First-principles data

* Ba4Pd2CuAuP4 (Imm2, #44): r2SCAN+SOC volume 24.4 Å³/atom
* AlB3N4 (Pm, #6): rev-vdW-DF2 volume 7.6 Å³/atom
* Pb6HgSe7 (I4/mmm): HSE06 volume 28.8 Å³/atom
* MnHfF6 (Fm-3m, #225): PBEsol volume 17.2 Å³/atom
* ordered Ta2.5Nb0.5C2 (P4/m, #83), at a pressure of 1.5 GPa: r2SCAN volume 12.0 Å³/atom
* MnAu2 (I4/mmm, #139): WC volume 16.3 Å³/atom
* MoPd2 (Immm, #71): TM volume 14.7 Å³/atom
* GaAl2N3 (I-4m2, #119), uniaxially strained by +2.4% along [100]: r2SCAN volume 10.9 Å³/atom
* ordered Ga0.75Al0.25P0.5As0.5 (R3m, #160), +3% isotropic strain within the (11-20) plane: r2SCAN volume 22.5 Å³/atom
* Hf2V3Ag (R-3m, #166): PBEsol volume 16.3 Å³/atom
* SrTaO3 (P4/mbm, #127): r2SCAN volume 13.1 Å³/atom
* Lu3Y2GaN6 (P-6m2): MACE-MPA-0 (machine-learned potential) volume 15.7 Å³/atom
* Sc3Sn (P6_3/mmc, #194): r2SCAN+rVV10 volume 22.6 Å³/atom
* Li2SiTeO6 (R3, #146): r2SCAN volume 9.8 Å³/atom
* Zn3SnO (Pm-3m, #221): r2SCAN (remark: doubtful) volume 15.6 Å³/atom
* L12 ScIr3 (Pm-3m, #221): r2SCAN volume 15.1 Å³/atom
* Ca2Au2SeTeF2 (P4mm, #99): r2SCAN+rVV10 volume 19.1 Å³/atom
* Cd2SeO (P-4m2, #115): r2SCAN volume 21.8 Å³/atom
* MgInBr2Cl (P4/mmm, #123): PBEsol volume 26.9 Å³/atom
* ordered LaOCl0.5I0.5 (P4mm, #99): AM05 volume 23.0 Å³/atom
* zincblende HgSe (F-43m, #216), -1% isotropic strain within the (111) plane: PBEsol volume 28.6 Å³/atom; vs lab value: unstrained HgSe (F-43m): volume = 27.98 Å³/atom (diffraction)
* TaRh2 (Cmmm, #65): PBEsol volume 14.7 Å³/atom
* SrYCuS3 (Cmcm, #63): PBEsol volume 20.9 Å³/atom
* VPt2Ni2 (C2/m, #12): HSE06 volume 12.7 Å³/atom